When Li8Co3RuO12 in #156 is calculated with r2SCAN+U, the maximum local moment m_max is 1.13 μ_B, the magnetic polarization J is 0.06 T, the magnitude of the spin polarization at the Fermi level is 100 % and the energy of the lowest non-ferromagnetic order relative to the ferromagnetic state is 448.1 meV per magnetic atom.
When BaMnIrO6 in #149 is calculated with r2SCAN meta-GGA, the mass per unit volume is 6.15 g cm⁻³, the decomposition energy (negative if stable) is -19 meV/atom and the atomization energy per atom is 5.06 eV atom⁻¹.
When Tl2CdF4 in #139 is calculated with r2SCAN meta-GGA, the electronic dielectric permittivity ε_el (r2SCAN meta-GGA) is 3.14.
We ran r2SCAN meta-GGA on YCu7O12 in Im-3 and found that its magnetic moment is 0.00 μB/atom.
We ran r2SCAN meta-GGA on BaFePdAs2 in #139 and found that its energy of the lowest non-ferromagnetic order relative to the ferromagnetic state is -261 meV per magnetic atom.
We ran HSE06 hybrid DFT on BaLa2PtO5 in P4/mbm and found that its computed direct band gap is 3.96 eV.
As measured, KZnAs (P63/mmc) has a volume of 26.43 Å³/atom (diffraction). When KZnAs in P63/mmc is calculated with r2SCAN meta-GGA, the mean atomic volume is 26.2 Å³ per atom.
We ran r2SCAN+rVV10 on Cs2NaWBr6 in #225 and found that its maximum local moment m_max is 1.94 μ_B, its magnetic polarization J is 0.00 T and its energy of the lowest non-ferromagnetic order relative to the ferromagnetic state is -9 meV per magnetic atom.
We ran r2SCAN+rVV10 on PbAcN in #12 and found that its magnetic moment is 0.00 μB/atom.
We ran r2SCAN meta-GGA on Ca2NBr (calcium nitride bromide) in #166 and found that its computed E_g is 2.80 eV.
When CrTiO3 in #2 is calculated with r2SCAN+U, the maximum local moment m_max is 2.46 μ_B and the magnetic polarization J is 0.00 T.
When Cs3NiO2(O2)2 in P-1 is calculated with r2SCAN+U, the computed direct band gap is 0.73 eV.
When RbAuS2 in #127 is calculated with r2SCAN+rVV10, the magnetic moment is 0.00 μB/atom.
When RbMgSeBr in #29 is calculated with r2SCAN meta-GGA, the mass per unit volume is 3.19 g cm⁻³, the decomposition energy (negative if stable) is 66 meV/atom and the atomization energy per atom is 3.24 eV atom⁻¹.
When Ac2NiPdO6 in #225 is calculated with r2SCAN+U, the maximum local moment m_max is 1.57 μ_B, the magnetic polarization J is 0.00 T and the energy of the lowest non-ferromagnetic order relative to the ferromagnetic state is -82 meV per magnetic atom.
When ScIrGe in #62 is calculated with DFT (PBE), the ΔH_f is -0.94 eV atom⁻¹.
We ran r2SCAN meta-GGA on Li2PbO2 in #15 and found that its magnetic moment is 0.00 μB/atom.
We ran DFT (PBE) on CaCuAs in #194 and found that its magnetic moment is 0.00 μB/atom.
When RbClO3 (rubidium chlorate) in #160 is calculated with HSE06 hybrid DFT, the computed direct band gap is 6.88 eV.
We ran DD-r2SCANH with spin-orbit coupling on PTeO3F3 in P41 and found that its lowest direct band-to-band transition energy minus band gap in DD-r2SCANH is 0.06 eV.
We ran HSE06 hybrid DFT on CsInBr4 in #88 and found that its computed E_g is 4.22 eV.
We ran r2SCAN+rVV10 on RbNaIrO4 in C2/c and found that its ΔH_f is -1.27 eV atom⁻¹.
When Co2Fe3Cl14 in #1 is calculated with r2SCAN+rVV10, the ΔH_f is -1.06 eV atom⁻¹.
We ran r2SCAN meta-GGA on VCr2Ge2 in #57 and found that its mass per unit volume is 6.65 g cm⁻³, its atomization energy per atom is 3.90 eV atom⁻¹ and its DOS at the Fermi level is 0.29 per eV per atom.
Experiment gives BaB2O4 (β, R3c) a density of 3.849 g/cm³. We ran r2SCAN meta-GGA on BaB2O4 (BBO) in #14 and found that its mass per unit volume is 4.39 g cm⁻³, its decomposition energy (negative if stable) is -24 meV/atom and its atomization energy per atom is 6.59 eV atom⁻¹.
When CsCd2Se3 in P21 is calculated with r2SCAN+rVV10, the mass per unit volume is 5.10 g cm⁻³, the decomposition energy (negative if stable) is 50 meV/atom and the atomization energy per atom is 2.79 eV atom⁻¹.
When LiTi4Ga5 in #83 is calculated with r2SCAN meta-GGA, the magnetic moment is 0.00 μB/atom.
When Zr2TaTe2 in #139 is calculated with DFT (PBE), the ΔH_f is -0.61 eV atom⁻¹.
When (C2H4O)2(Cl2) in P-1 is calculated with r2SCAN+D4, the ΔH_f is -0.32 eV atom⁻¹.
When CdCoTc2O6 in #146 is calculated with r2SCAN+U, the mass per unit volume is 6.89 g cm⁻³ and the decomposition energy (negative if stable) is 34 meV/atom.
When La2MnFeO6 in #148 is calculated with r2SCAN+U, the mass per unit volume is 6.74 g cm⁻³ and the decomposition energy (negative if stable) is 41 meV/atom.
When Mn2Be17 in #166 is calculated with DFT (PBE), the magnetic moment is 0.23 μB/atom.